Calculations on rock-salt MgO with DFT-LDA yield a volume of 9.0 Å³/atom. Experiment gives MgO (Fm-3m) a volume of 9.34 Å³/atom (300 K, diffraction).